When Ni₄TiW (C2/m) (-2% equibiaxial strain in (010)) is calculated with GGA-PBE, the a-axis length is 8.390 Å, the lattice parameter b is 2.829 Å, the unit-cell edge length c is 6.782 Å, the density is 10.52 g cm⁻³, the mean nearest-neighbour distance is 2.541 Å and the minimum first-shell coordination distance d_min of W is 2.540 Å. We ran r²SCAN on CdZnSe2 (P-4m2) (+3% biaxial strain in the (001) plane) and found that its a-axis length is 4.271 Å, its unit-cell edge length c is 5.735 Å, its density is 5.330 g cm⁻³, its mean nearest-neighbour distance is 2.535 Å, its minimum first-shell coordination distance d_min of Zn is 2.496 Å and its longest Zn–neighbour distance in the first coordination sphere is 2.496 Å. When HfNTi (Cmmm) (-3% equibiaxial strain in (100)) is calculated with GGA-PBEsol, the a-axis length is 7.074 Å, the lattice parameter b is 7.282 Å, the unit-cell edge length c is 3.033 Å, the density is 10.22 g cm⁻³, the mean nearest-neighbour distance is 2.100 Å and the minimum first-shell coordination distance d_min of N is 2.076 Å. Experimentally, unstrained LiNbO3 (R3c) has a = 5.148, c = 13.848 Å (powder XRD) and a density of 4700 kg/m³ (single crystal, trigonal 3m). We ran GGA-PBE on ferroelectric LiNbO3 (R3c) (+2.4% uniaxial strain along [11-20]) and found that its a-axis length is 5.198 Å, its unit-cell edge length c is 13.95 Å, its density is 4.446 g cm⁻³, its mean nearest-neighbour distance is 1.924 Å, its minimum first-shell coordination distance d_min of Nb is 1.872 Å and its longest Nb–neighbour distance in the first coordination sphere is 1.911 Å.